Experiment gives TiSi2 (Fddd) a = 4.8, b = 8.27, c = 8.55 Å (quoted from Rosenkranz and Frommeyer, on the paper's own axes). Experiment gives unstrained TiSi2 (Fddd) a density of 4.13 g/cm³ (pycnometry). We ran DFT (PBEsol) on C54 TiSi2 (uniaxial strain ε = +2% along [001]) and found that its lattice constant a is 4.746 Å, its lattice constant b is 8.184 Å, its lattice constant c is 8.678 Å, its density is 4.100 g/cm³, its mean distance to the nearest neighbour is 2.558 Å and its shortest distance from Ti to its first shell of neighbours is 2.573 Å. When TaNbN2 (Pm, no. 6) (ε_biax = +1% in the (001) plane) is calculated with DFT (PBE), the lattice constant a is 5.972 Å, the lattice constant b is 2.920 Å, the lattice constant c is 7.782 Å, the density is 11.29 g/cm³, the mean distance to the nearest neighbour is 2.237 Å and the shortest distance from Ta to its first shell of neighbours is 2.222 Å.